Q: What does r²SCAN give for an As_Te center in tetragonal Rb₅NaO₂Te [P4/mmm] (substituted fraction x = 1/4)?
A: The lattice constant a is 5.568 Å, the lattice constant c is 10.31 Å, the mean distance from the doped site to its 12 nearest neighbours is 3.761 Å and the change in volume per atom is -0.517 %.

Q: What does rVV10 give for 4H(a)-tantalum diselenide?
A: The volume is 23 Å³/atom.
As measured, TaSe2 (P63/mmc) has a volume of 21.75 Å³/atom (diffraction).

Q: What does r²SCAN give for a W_Ta center in monoclinic Ta₂Nb₄Si₅ [C2/c] (substituted fraction x = 1/8)?
A: The lattice constant a is 9.455 Å, the lattice constant b is 16.73 Å, the lattice constant c is 5.198 Å, the mean distance from the doped site to its 8 nearest neighbours is 2.603 Å and the change in volume per atom is -0.410 %.

Q: What does HSE06 give for hexagonal magnesia [P6₃mc]?
A: The computed band gap is 5.2 eV.
Measurements on MgO (cubic, Fm-3m) find a band gap of 7.5 eV.

Task: estimate the PBEsol result for Ta2TiSiC4 [P3m1].
Answer: volume 13 Å³/atom

Q: What does MACE-MPA-0 (machine-learned potential) give for orthorhombic LaRuIrAsP [C222₁] (remark: doubtful: it relaxed to a cell whose proportions differ from the given one's by over 8%)?
A: The shear modulus (Hill average) is 40.03 GPa, the Young's modulus (Hill average) is 105.1 GPa, the highest zone-centre vibration of the computed cell is 330.4 cm⁻¹, the energy of mixing from LaRuIrAs2 and LaRuIrP2 in the I-4m2 structure is -22.44 meV/atom, the Poisson's ratio (Hill average) is 0.313 and the longitudinal speed of sound in a polycrystal is 3.863 km/s.

Task: estimate the SG4 result for a Mo_Nb center (next to 8 Nb) in tetragonal Nb₃Ru [P4/mmm] (substituted fraction x = 1/24).
Answer: density of states within about 0.4 eV of the Fermi level 0.624 states/eV per atom

Task: estimate the r2SCAN+D3(BJ) result for an As_Po center (6-fold site) in tetragonal RaPo₃ [P4/mbm] (substituted fraction x = 1/24) (remark: doubtful: it includes the strain energy of another functional's geometry).
Answer: substitution energy 1.1 eV